When orthorhombic palladium monosilicide is calculated with optB88-vdW, the average volume per atom is 15.4 A^3/atom. Experimentally, it has a volume of 14.51 Å³/atom (diffraction).
We ran GGA-PBEsol on Pd8Ge (I4/mmm) and found that its bulk modulus is 199 GPa.